Q: What does DFT-HSE06 give for a neutral S vacancy (site 4 of 6) in MgCdZn4S6 [P3m1] (36-atom cell)?
A: The calculated widest gap near the Fermi level is 2.343 eV and the calculated gap between filled and empty levels is 2.343 eV.

Task: estimate the DFT-HSE06 result for the neutral point defect V<sub>Zn</sub> (site 3 of 4) in ZnBiO<sub>3</sub> [P-1, #2] (calculated in a cell of 40 atoms).
Answer: calculated widest gap near the Fermi level 1.440 eV and calculated gap between filled and empty levels 0.000 eV

Q: What does HSE12s give for a nanosheet of SnAu<sub>2</sub>F<sub>8</sub>?
A: The calculated widest gap near the Fermi level is 3.528 eV and the calculated gap between filled and empty levels is 3.528 eV.

Q: What does DFT-HSE06 give for a neutral Zn-site vacancy (V_{Zn}) (next to 1 S, 1 Se and 2 Te) in Zn8SSeTe6 [No. 25] (periodic cell with 32 atoms)?
A: The calculated widest gap near the Fermi level is 2.111 eV and the calculated gap between filled and empty levels is 0.000 eV.

Q: What does DFT-PBEsol give for Pb<sub>2</sub>STe [P-1, #2]?
A: The calculated widest gap near the Fermi level is 0.447 eV and the calculated gap between filled and empty levels is 0.447 eV.

Task: estimate the DFT-PBEsol result for the point defect Be<sub>Sn</sub> in stannic sulfide [I4<sub>1</sub>/amd, #141] (1 out of 8).
Answer: calculated widest gap near the Fermi level 0.609 eV and calculated gap between filled and empty levels 0.000 eV
In experiments on undoped SnS2 (P-3m1), the band gap is 2.17 eV.

Q: What does r2SCAN+D3(BJ) give for Si<sub>6</sub>C<sub>5</sub>Ge [C222, #21]?
A: The calculated widest gap near the Fermi level is 0.419 eV and the calculated gap between filled and empty levels is 0.419 eV.

Task: estimate the DFT-HSE06 result for Ag<sub>2</sub>ZnSiS<sub>4</sub> [Pc, #7].
Answer: calculated widest gap near the Fermi level 2.986 eV and calculated gap between filled and empty levels 2.986 eV
When it is measured, the band gap is 3.28 eV (monoclinic, direct).

Q: What does N12 give for Ga substituting for Ti in Ruddlesden–Popper Sr3Ti2O7 [I4/mmm] (1 in 8) (remark: doubtful: the moment doesn't fit the electron count, so bands are partly filled on this k-mesh)?
A: The calculated widest gap near the Fermi level is 1.814 eV and the calculated gap between filled and empty levels is 0.000 eV.
When undoped Sr3Ti2O7 (layered perovskite, I4/mmm) is measured, the band gap is 3.2 eV.

Task: estimate the DFT-HSE06 result for the point defect Ga<sub>C</sub> in eitelite Na<sub>2</sub>MgC<sub>2</sub>O<sub>6</sub> (1 out of 8).
Answer: calculated widest gap near the Fermi level 5.922 eV, calculated gap between filled and empty levels 0.000 eV, net spin moment of the cell 1 μB and largest spin moment on one atom 0.177 μB

Task: estimate the HISS result for a neutral S vacancy in Cs2Al2P2S [C2/m] (35-atom cell).
Answer: calculated widest gap near the Fermi level 1.632 eV and calculated gap between filled and empty levels 1.632 eV

Q: What does DFT-HSE06 give for the neutral point defect V<sub>N</sub> (site 5 of 5) in In<sub>2</sub>B<sub>3</sub>N<sub>5</sub> [Cm, #8] (calculated in a cell of 30 atoms)?
A: The calculated widest gap near the Fermi level is 0.727 eV, the calculated gap between filled and empty levels is 0.727 eV, the net spin moment of the cell is 1 μB and the largest spin moment on one atom is 0.306 μB.

Task: estimate the DFT-PBEsol result for the point defect Ir<sub>Nb</sub> in double perovskite strontium aluminum niobate (1 out of 4).
Answer: calculated widest gap near the Fermi level 1.900 eV and calculated gap between filled and empty levels 0.000 eV

Task: estimate the DSH result for the point defect Ta<sub>Sc</sub> (site 2 of 2) in Y<sub>3</sub>ScO<sub>6</sub> [R-3, #148] (1 out of 4).
Answer: calculated widest gap near the Fermi level 4.705 eV, calculated gap between filled and empty levels 2.223 eV, net spin moment of the cell 2 μB and largest spin moment on one atom 1.372 μB

Q: What does r2SCAN+rVV10 give for the point defect Pb<sub>Ga</sub> in rhombohedral lanthanum gallium oxide (1 out of 8)?
A: The calculated widest gap near the Fermi level is 2.319 eV and the calculated gap between filled and empty levels is 0.304 eV.
Experiment gives undoped LaGaO3 (Pnma) a band gap of 4.4 eV.

Q: What does rVV10 give for AlB<sub>3</sub>N<sub>4</sub> [P-43m, #215]?
A: The calculated widest gap near the Fermi level is 3.792 eV and the calculated gap between filled and empty levels is 3.792 eV.

Task: estimate the HSE06+D3(BJ) result for a vanadium-on-Ti substitution in TiGeSe<sub>6</sub> [P-1, #2] (1 out of 4).
Answer: calculated widest gap near the Fermi level 0.888 eV, calculated gap between filled and empty levels 0.888 eV, net spin moment of the cell 1 μB and largest spin moment on one atom 1.246 μB

Task: estimate the HSE06+D3(BJ) result for the point defect As<sub>Se</sub> (site 2 of 4) in HfZrSn<sub>2</sub>Se<sub>8</sub> [P-3m1, #164] (1 out of 24) (remark: doubtful).
Answer: calculated widest gap near the Fermi level 0.641 eV

Task: estimate the DFT (LDA) result for the point defect Zn<sub>Al</sub> in Mg<sub>2</sub>AgAlTe<sub>4</sub> [I-42m, #121] (1 out of 5).
Answer: calculated widest gap near the Fermi level 1.517 eV and calculated gap between filled and empty levels 0.000 eV

Task: estimate the r2SCAN+SOC result for CdHgZn<sub>2</sub>Te<sub>4</sub> [P-4m2, #115].
Answer: calculated widest gap near the Fermi level 0.628 eV and calculated gap between filled and empty levels 0.628 eV

Q: What does r2SCAN+D3(BJ)-ATM give for the neutral point defect V<sub>O</sub> (site 2 of 2) in LaBiAl<sub>2</sub>O<sub>6</sub> [R3, #146] (calculated in a cell of 40 atoms)?
A: The calculated widest gap near the Fermi level is 1.813 eV and the calculated gap between filled and empty levels is 1.813 eV.

Q: What does DFT-HSE06 give for SnPtS<sub>2</sub>Se<sub>2</sub> [C2, #5]?
A: The calculated widest gap near the Fermi level is 0.713 eV and the calculated gap between filled and empty levels is 0.713 eV.

Task: estimate the DFT-HSE06 result for the point defect Mg<sub>Ge</sub> in Zr<sub>3</sub>GeO<sub>8</sub> [I-42m, #121] (1 out of 4).
Answer: calculated widest gap near the Fermi level 5.272 eV, calculated gap between filled and empty levels 0.000 eV, net spin moment of the cell 1.999 μB and largest spin moment on one atom 0.141 μB

Q: What does DFT (LDA) give for the point defect Pb<sub>Au</sub> in Rb<sub>2</sub>AgAuH<sub>6</sub> [I4/mmm, #139] (1 out of 4) (remark: doubtful)?
A: The calculated widest gap near the Fermi level is 0.364 eV.

Q: What does DFT-r2SCAN give for Si substituting for Ga in GaO [Immm] (1 in 18)?
A: The calculated widest gap near the Fermi level is 2.429 eV and the calculated gap between filled and empty levels is 0.000 eV.

Q: What does DFT-HSE06 give for the point defect Pb<sub>Ga</sub> (site 3 of 5) in Ga<sub>5</sub>AlP<sub>4</sub>As<sub>2</sub> [Pm, #6] (5% Pb-doped)?
A: The calculated widest gap near the Fermi level is 1.416 eV and the calculated gap between filled and empty levels is 0.000 eV.

Task: estimate the DFT-r2SCAN result for Ge substituting for N in La4NS3Cl3 [P63mc] (1 in 4).
Answer: calculated widest gap near the Fermi level 1.395 eV and calculated gap between filled and empty levels 0.000 eV

Task: estimate the DFT-HSE06 result for the point defect Cu<sub>Ti</sub> in columbite titanium(IV) oxide (6.25% Cu-doped).
Answer: calculated widest gap near the Fermi level 2.321 eV, calculated gap between filled and empty levels 1.039 eV, net spin moment of the cell 1 μB and largest spin moment on one atom 0.556 μB
Experimentally, TiO2 (Pbcn) has a band gap of 3.18 eV (powder, nanostructure, valence-loss EELS and UV-VIS diffuse reflectance).

Task: estimate the DFT-HSE06 result for the neutral point defect V<sub>Hg</sub> in AgHg<sub>2</sub>InS<sub>4</sub> [I-42m, #121] (calculated in a cell of 32 atoms).
Answer: calculated widest gap near the Fermi level 1.120 eV and calculated gap between filled and empty levels 0.000 eV

Task: estimate the HSE06+D3(BJ) result for the point defect Si<sub>C</sub> in Y<sub>2</sub>CI<sub>2</sub> [R-3m, #166] (1 out of 7).
Answer: calculated widest gap near the Fermi level 0.922 eV and calculated gap between filled and empty levels 0.922 eV

Q: What does DD-r2SCANH give for the neutral point defect V<sub>Ga</sub> (next to 3 As and 1 P) in Ga<sub>5</sub>P<sub>3</sub>As<sub>2</sub> [Imm2, #44] (calculated in a cell of 50 atoms)?
A: The calculated widest gap near the Fermi level is 1.476 eV and the largest spin moment on one atom is 0.183 μB.
In experiments on undoped GaAs0.4P0.6 (alloy, F-43m), the band gap is 2.1 eV (300 K).

Task: estimate the DFT-HSE06 result for Cd substituting for Ga (Cd_Ga) in Fr2AgGaF6 [No. 225] (on 1 of 4 sublattice sites).
Answer: calculated widest gap near the Fermi level 3.684 eV, calculated gap between filled and empty levels 0.000 eV, net spin moment of the cell 1 μB and largest spin moment on one atom 0.211 μB